Compound; Symmetry; Case; measured; Method; Computed minimum vertical band gap [eV]
HfZrN2O; I4mm; +0.5% uniaxial strain along [110]; -; DD-r2SCANH; 3.680
NaAlSnTeSe3; P1; at 2 GPa; -; DFT-PBEsol; 1.733
hexagonal Ga2S3; P61; -1% biaxial strain in the (11-20) plane; unstrained Ga2S3 (Cc): band gap = 3.4 eV; HSEsol; 2.888
beta-GaSe; P63/mmc; at 1 GPa; GaSe (P63/mmc) at ambient pressure: smallest direct gap = 1.97 eV (powder, diffuse reflectance); HSE06+D3(BJ); 1.898